* FeSe in P63/mmc, at 3 GPa: PET-OMat-S (machine-learned potential) (remark: without LO-TO splitting) top zone-centre optical mode 261 cm-1
* Fe2PtNi in P2/m, +1.5% biaxial strain in the (001) plane, other dimensions held: RPBE net magnetic moment μ 1.68 Bohr magnetons per atom
* ReSSe in P-6m2: PBE+D3(BJ) E_f -0.23 eV per atom
* SrPbTi2O6 in P4/mmm, +1% biaxial strain in the (001) plane: r2SCAN+rVV10 mean atomic volume 12.1 Å³ per atom
* SnSSe, sheet, on the lattice of WSSe: DFT (r2SCAN) density of electronic states g(E) within roughly 0.2 eV on either side of the Fermi level 0.606 states/eV per atom
* CdZnCl4 in C2/m, +1.2% (100) biaxial strain: PET-MAD-S 1.6+D3(BJ) (machine-learned potential) strain energy 1.834 meV per atom, mean in-plane stress (negative in compression) 1.050 GPa
* altaite (lead monotelluride): PET-MAD-S 1.6 (machine-learned potential) K0 38 GPa; vs measured: bulk modulus = 45.6 GPa (rock salt, 0 K, ultrasonic wave velocity in single crystal)
* Rb2MnTe2 in Ibam: PET-OMat-S (machine-learned potential) mean atomic volume 41.0 Å³ per atom; vs measured: volume = 39.08 Å³/atom (diffraction)
* MgAl in P4/mmm: PET-MAD-S 1.6 (machine-learned potential) K0 56 GPa
* La3Ti2AlO9 in P-3m1: SCAN net magnetic moment μ 0.13 Bohr magnetons per atom
* BaCaTi2O6 in P4/mmm, -1.6% (110) biaxial strain: DFT-PBE strain energy 7.434 meV per atom, mean in-plane stress (negative in compression) -6.011 GPa
* Cu4SbAs in P4mm: DFT (r2SCAN) density of electronic states g(E) within roughly 0.2 eV on either side of the Fermi level 0.324 states/eV per atom
* BaSnZr2O6 in Amm2: SevenNet-l3i5 (machine-learned potential) lowest optical phonon frequency at Γ (imaginary shown as negative) -96.13 cm-1
* orthorhombic indium(II) sulfide, initial space group P21/c: LAK computed minimum direct band gap 2.407 eV; vs measured: smallest direct gap = 2.58 eV (orthorhombic, single crystal, 10 K, optical absorption)
* Ru2Cu in Fm-3m: PET-OMat-S (machine-learned potential) mean atomic volume 15.0 Å³ per atom
* Al2PSb in R-3m: SevenNet-l3i5 (machine-learned potential) lowest optical phonon frequency at Γ (imaginary shown as negative) 69.39 cm-1